crystal & space group & method & V/N [Å3/atom] & observed \\
\hline
tetragonal Lu2CuO4 & I4/mmm & r2SCAN+U & 11.7 & - \\
trigonal WMo2Te2Se4 & P3m1 & r2SCAN+rVV10 & 22.9 & - \\
cubic Ti2MnRh & Fm-3m & DFT (r2SCAN) & 13.8 & - \\
BaAgIn & C2/m & DFT (r2SCAN) & 30.5 & - \\
Ni2Rh9Pt & P4/mmm & DFT (r2SCAN) & 13.5 & - \\
Sc2GeN & P63/mmc & DFT (r2SCAN) & 15.3 & - \\
monoclinic BiCuS2 & Pm & DFT (r2SCAN) & 22.4 & BiCuS2 (Pnma): volume = 21.85 Å³/atom (diffraction) \\
LiTaO3 & Pnma & DFT (r2SCAN) & 10.6 & LiTaO3 (R3c): volume = 10.57 Å³/atom (293 K, diffraction) \\
orthorhombic SrPtAu & Imma & DFT (r2SCAN) & 21.1 & - \\
NpCoGe2 & Cmcm & DFT (r2SCAN) & 17.8 & - \\
tetragonal Cr4Ni15Ga & P4/mmm & DFT (r2SCAN) & 11.0 & - \\
tetragonal MgHg2CdTe4 & I-42m & r2SCAN+rVV10 & 34.3 & - \\
monoclinic Na2MgCdF6 & P21/c & DFT (r2SCAN) & 12.4 & - \\
monoclinic C6H12Br2N4NiO2 & P21/c & r2SCAN+rVV10 & 10.9 & volume = 11.40 Å³/atom (223 K, diffraction) \\
cubic Sc2PtAg & Fm-3m & DFT (r2SCAN) & 18.6 & - \\
monoclinic Eu2GeOsO8 & C2 & DFT (r2SCAN) & 12.7 & - \\
monoclinic K2BaCaCl6 & P21/c & r2SCAN+rVV10 & 31.0 & - \\
trigonal cesium aluminum tungstate (CsAlW2O8) & P-3m1 & DFT (r2SCAN) & 18.3 & - \\
trigonal Cs3KZn2Br8 & P-3m1 & r2SCAN+rVV10 & 37.6 & - \\
C2H8Br2N2Zn & Ima2 & r2SCAN+rVV10 & 11.1 & volume = 11.61 Å³/atom (293 K, diffraction) \\
tetragonal SrLaRh5As2 & P4/mmm & DFT (r2SCAN) & 18.5 & - \\
Li2NpZrO6 & R3 & DFT (r2SCAN) & 11.7 & - \\
monoclinic KGeVTe3 & P21/m & r2SCAN+rVV10 & 30.3 & - \\
orthorhombic niobium arsenide (NbAs) & Pnma & DFT (r2SCAN) & 18.1 & NbAs (I41md): volume = 17.39 Å³/atom (diffraction) \\
tetragonal BaNiIrSi2 & I-4m2 & DFT (r2SCAN) & 20.2 & - \\
orthorhombic LaMnS3 & Pnma & DFT (r2SCAN) & 20.3 & - \\
tetragonal Fr2V3O8 & P4bm & r2SCAN+U & 19.3 & - \\
triclinic Pt2Ag2Au5 & P-1 & DFT (r2SCAN) & 16.9 & - \\
tetragonal Hf2ZrNbN & P4/mmm & DFT (r2SCAN) & 17.8 & - \\
RhPd2Bi & P4/mmm & DFT (r2SCAN) & 16.8 & - \\
tetragonal Tl3Cu2MgF9 & P4/mmm & DFT (r2SCAN) & 13.7 & - \\
monoclinic NaPaF5 & C2/c & DFT (r2SCAN) & 17.6 & - \\